DFT results

revTPSS run on MgPSe (Pmn21, no. 31) (remark: doubtful: it includes the strain energy of another functional's geometry) finished: ΔHf = -0.51 eV per atom
PET-OMat-S+D3(BJ) (machine-learned potential) run on CdZn5Te6 (R3m) finished: ΔHf = -0.37 eV per atom
r2SCAN meta-GGA run on HP3-SiS2, -3% uniaxial strain along [001] finished: lattice parameter a = 5.629 Å, unit-cell parameter c = 8.433 Å, crystallographic density Dx = 2.292 g cm⁻³, mean nearest-neighbour distance = 2.134 Å, minimum first-shell distance around S = 2.134 Å, first-shell S bond distance (max.) = 2.134 Å; vs measured: unstrained SiS2 (I-42d): a = 5.42, c = 8.718 Å (X-ray diffraction); unstrained SiS2 (orthorhombic, Ibam): density = 2.02 g/cm³
r2SCAN-L run on Sc2AgIn (P4/mmm, no. 123), at 1 GPa finished: volume = 21.0 Å³/atom